Computed values

Crystal	Symmetry	expt.	Method	Compression modulus [GPa]
AgY	Cmcm	AgY (Pm-3m): bulk modulus = 70.1 GPa (single crystal, from measured single-crystal elastic constants)	SevenNet-0 (machine-learned potential)	65
Cd5BeS5Te	P3m1	-	DFT (PBEsol)	58
Ag₆InMg₅	Immm	-	r2SCAN meta-GGA	74
Hf₂Ir₆Sc₃Ta	Cmmm	-	SevenNet-l3i5 (machine-learned potential)	166